Computed values

PBE run on yuanjiangite (AuSn), under uniaxial strain of -1% in the [1-100] direction finished: lattice constant a = 4.390 Å, lattice constant c = 5.664 Å, density = 10.99 g/cm³, mean distance to the nearest neighbour = 2.872 Å, shortest distance from Sn to its first shell of neighbours = 2.911 Å, longest distance from Sn to its first shell of neighbours = 2.915 Å [experimental value: unstrained AuSn (NiAs type, P63/mmc): a = 4.328 Å; unstrained AuSn (δ, NiAs type, P63/mmc): density = 11.74 g/cm³]
r2SCAN run on C4 Mo1 Ti2 Zr1 (C2/m, no. 12), -1% (001) biaxial strain finished: density of states within about 0.2 eV of the Fermi level = 0.325 states/eV per atom, energy relative to the unstrained cell = 4.295 meV/atom, mean in-plane stress, positive in tension = -6.278 GPa
r2SCAN run on PbMgSSe (Pmm2) finished: density = 4.675 g/cm³, mean distance to the nearest neighbour = 2.602 Å, lattice constant a = 4.228 Å, lattice constant b = 4.477 Å, lattice constant c = 6.429 Å, mean distance from the Mg site to its 4 nearest neighbours = 2.541 Å
PBEsol run on Co1 Ru1 (R-3m, no. 166) (remark: not the ground state) finished: density of states within about 0.2 eV of the Fermi level = 1.379 states/eV per atom, mean Fermi velocity = 4.057 10⁵ m/s, spin polarisation near the Fermi level = -7.78 %, largest spin moment on one atom = 0.917 μB
PET-OMat-S (machine-learned potential) run on Co2GeSi (P4/mmm), at 8 GPa finished: volume = 11.2 Å³ per atom
PBEsol run on Al1 C2 Cr4 Ga1 (P-6m2, no. 187), (0001) biaxial strain, ε∥ = +1%, ε⊥ = 0 finished: density of states within about 0.2 eV of the Fermi level = 0.872 states/eV per atom
r2SCAN run on Sr3HfRuO7 (I4mm) finished: net magnetic moment = 0.18 μB per atom
LDA run on Ni1 S3 Sn1 (R3m, no. 160) finished: density of states within about 0.2 eV of the Fermi level = 0.464 states/eV per atom
rVV10 run on SnZrS2Te2 (P-6m2) (remark: without LO-TO splitting) finished: highest zone-center phonon frequency = 295 cm⁻¹
PBE+D3(BJ) run on Ag2PbSnSe4 (I-4), +1.12% shear strain between [110] and [001] (remark: doubtful) finished: mean electron effective mass = 0.42 electron masses
PBE run on bcc Ru (remark: doubtful: the cell is unstable against strain in DFT) finished: elastic constant C11 = 45.99 GPa, elastic constant C12 = 397.0 GPa, elastic constant C44 = 173.7 GPa
LDA run on HfZr3N4 (Cmmm) (remark: doubtful: it includes the strain energy of another functional's geometry) finished: formation energy = -2.19 eV per atom
PBEsol run on epsilon-FeSi, under uniaxial strain of -3% in the [001] direction finished: lowest optical phonon at the zone centre (negative if imaginary) = 212.6 cm⁻¹
r2SCAN run on Al3 W1 (I4/mmm, no. 139) finished: lowest optical phonon at the zone centre (negative if imaginary) = 193.3 cm⁻¹
PBEsol run on Hf3 N4 Ti1 (R-3m, no. 166), +0.8% (10-10) biaxial strain finished: density of states within about 0.2 eV of the Fermi level = 0.313 states/eV per atom, energy relative to the unstrained cell = 2.419 meV/atom, mean in-plane stress, positive in tension = 4.342 GPa
PBE+D3 run on Zn2CdO3 (Cmc21) finished: calculated band gap = 0.27 eV
PBEsol run on Ba2 Ca1 O12 Sr1 Ti4 (I4/mmm, no. 139), -3% (110) biaxial strain finished: mean in-plane stress, positive in tension = -12.62 GPa
SevenNet-0 (machine-learned potential) run on Co2 Zr1 (Fd-3m, no. 227) finished: volume = 13.8 Å³ per atom [experimental value: volume = 13.89 Å³/atom (diffraction)]
r2SCAN run on hexagonal NiSe (P63/mmc, no. 194), under 3 GPa pressure finished: density of states within about 0.2 eV of the Fermi level = 0.566 states/eV per atom, mean Fermi velocity = 4.488 10⁵ m/s
PBE run on Mn2PCl (P-6m2), on the lattice of Mn2AsCl finished: calculated smallest direct gap = 1.016 eV
PBEsol run on Se2 Te2 Ti1 Zr1 (P2/m, no. 10) finished: calculated band gap = 0.00 eV
PBEsol run on dhcp Al finished: volume = 16.3 Å³ per atom [experimental value: Al (Fm-3m): volume = 16.60 Å³/atom (diffraction)]
PBE run on N2 O1 Si2 (Cmc21, no. 36), under uniaxial strain of +1% in the [001] direction (remark: without LO-TO splitting) finished: highest zone-center phonon frequency = 1042 cm⁻¹
PBE run on C2 Mo1 V1 (P4/mmm, no. 123), (110) biaxial strain, ε∥ = +2.25%, ε⊥ = 0 finished: density of states within about 0.2 eV of the Fermi level = 0.620 states/eV per atom, mean Fermi velocity = 4.917 10⁵ m/s, energy relative to the unstrained cell = 22.93 meV/atom, mean in-plane stress, positive in tension = 15.77 GPa